Computed values

crystal & symmetry & theory & V/N [Å³ per atom] & experiment \\
\hline
rhombohedral MnMoN₂ & #160 & r²SCAN & 10.0 & - \\
rhombohedral Ag₂Nb₄O₁₁ & #161 & r²SCAN & 12.2 & Ag2Nb4O11 (Cc): volume 12.12 Å³/atom (diffraction) \\